## Pb2SiO4 (space group Cc)
GGA-PBE results
volume per atom: 19.0 Å^3/atom
measured: Pb2SiO4 (C2): volume 16.01 Å³/atom (diffraction)